Simulation summary

We ran DFT (LDA) on SnB₂O₃F₂ (No. 157) (remark: doubtful: it includes the strain energy of another functional's geometry) and found that its heat of formation is -2.7 eV/atom.
We ran SevenNet-l3i5 (machine-learned potential) on HfZr₂PbO₈ (No. 121) and found that its heat of formation is -2.7 eV/atom.
When TlScF₆ (No. 148) (+2.4% uniaxial strain along [0001]) is calculated with DFT (r2SCAN), the ε(0) is 8.
We ran MGGAC on Fe₃CoNi₂ (No. 123) and found that its N(E) within ~0.2 eV of EF is 0.626 states/eV per atom, its spin polarization P close to the Fermi level is -56.35 % and its largest atomic spin magnetic moment is 2.922 μB.
When VMoSe4 (P-6m2) is calculated with DFT (LDA), the magnetic moment per atom is 0.0 μB per atom.
When CaAuSb (No. 186) (+2.4% uniaxial strain along [1-100]) is calculated with hybrid DFT (HSE06), the N(E) within ~0.2 eV of EF is 0.014 states/eV per atom, the elastic strain energy is 4.169 meV/atom and the tension-positive uniaxial stress is 2.147 GPa.
When NaSnAs (No. 186) is calculated with B3PW91, the calculated Eg (direct) is 1.394 eV. Measurements on NaSnAs (P63mc) find a smallest direct gap of 0.76 eV (powder, diffuse reflectance).
We ran rVV10 on AlBr2I (P-1) (at 2 GPa) (remark: without LO-TO splitting) and found that its highest-frequency Γ mode without LO–TO splitting is 438 cm⁻¹.
When ordered Sn₀.₅Si₀.₅As (No. 122) is calculated with AM05, the N(E) within ~0.2 eV of EF is 0.122 states/eV per atom.
When AuGa (Pnma) is calculated with DFT (r2SCAN), the heat of formation is -0.2 eV/atom.
When AlPS₄ (No. 82) is calculated with DFT (LDA) (remark: doubtful: it includes the strain energy of another functional's geometry), the heat of formation is -0.7 eV/atom.
When WAlO4 (Cmmm) is calculated with vdW-DF-cx, the average volume per atom is 10 A^3/atom. When WAlO4 (C2/m) is measured, the volume is 9.78 Å³/atom (diffraction).
We ran DFT (r2SCAN) on CaPb₂TeO₆ (No. 12) (remark: without LO-TO splitting) and found that its highest-frequency Γ mode without LO–TO splitting is 725 cm⁻¹.
We ran HISS on AgTaCl₆ (No. 148) (at 1 GPa) and found that its calculated band-gap energy is 3.8 eV.
We ran DFT (PBEsol) on BaSrCu₂Ga₂ (No. 164) and found that its bulk modulus B is 43 GPa.
We ran r2SCAN+rVV10 on Sr2PtCoSi2 (P-4m2) and found that its N(E) within ~0.2 eV of EF is 0.403 states/eV per atom.
When Sc2InAlN4 (P4mm) is calculated with hybrid DFT (HSE06), the calculated band-gap energy is 1.3 eV.
We ran r2SCAN+D3(BJ)-ATM on Mg₂Cd₂Sn₂Se₅S (No. 8) (remark: doubtful) and found that its CBM effective mass is 0.25 m₀.
When Sc₂AsPSe₈ (No. 1) is calculated with rVV10, the lowest q = 0 optical phonon frequency ν_opt (minus sign if imaginary) is 37.17 cm⁻¹.
When Ta₃Mo₃Al₂C₄ (No. 164) is calculated with DFT (LDA), the N(E) within ~0.4 eV of EF is 0.474 states/eV per atom.
When Cu₆InSb (No. 187) is calculated with OFR2 (remark: doubtful: it includes the strain energy of another functional's geometry), the heat of formation is 0.0 eV/atom.
We ran DFT (r2SCAN) on Li5CuO4 (C2/m) (remark: without LO-TO splitting) and found that its highest-frequency Γ mode without LO–TO splitting is 652 cm⁻¹.
When Zn₃WN₄ (No. 121) (-3% biaxial strain in the (100) plane) is calculated with HSEsol, the calculated band-gap energy is 3.1 eV. As measured, unstrained Zn3WN4 (Pmn21) has a band gap of 4.0 eV (powder, diffuse reflectance).
We ran vdW-DF3-opt2 on Hf₂GaSb₃ (No. 115) and found that its average volume per atom is 22 A^3/atom.
When Rh₅Au₄ (No. 139) is calculated with PBEsol+DMFT, the long-time d-shell moment in the paramagnet (maximum over sites) is 0.310 μB, the largest instantaneous d-electron local moment is 1.303 μB and the mass enhancement m*/m is 1.344.
We ran hybrid DFT (HSE06) on TiRh₂Zn (No. 47) and found that its bulk modulus B is 203 GPa.
We ran DFT (PBEsol) on MgZn₂SSe₂ (No. 8) and found that its CBM effective mass is 0.15 m₀.
When IBr (No. 14) is calculated with vdW-DF-cx (remark: doubtful: it includes the strain energy of another functional's geometry), the heat of formation is -0.4 eV/atom. Experimentally, IBr (Cmc21) has a formation enthalpy of -10.5 kJ/mol (298 K).
We ran PET-OMAD-S (machine-learned potential) on NbMoSi (P-62m) (remark: without LO-TO splitting) and found that its highest-frequency Γ mode without LO–TO splitting is 453 cm⁻¹.
We ran DFT (r2SCAN) on KGeSb (No. 186) and found that its calculated density is 4.023 g/cc, its average nearest-neighbour interatomic distance is 2.971 Å, its unit-cell parameter a is 4.149 Å, its unit cell dimension c is 12.93 Å and its average distance from the Sb site to its 3 nearest neighbors is 2.733 Å.
When ZnAgRhH₆ (No. 216) is calculated with DFT (PBEsol), the calculated band-gap energy is 1.3 eV.
We ran PET-MAD-S 1.6 (machine-learned potential) on Sc₆AsP₂Se₃ (No. 12) and found that its average volume per atom is 20 A^3/atom.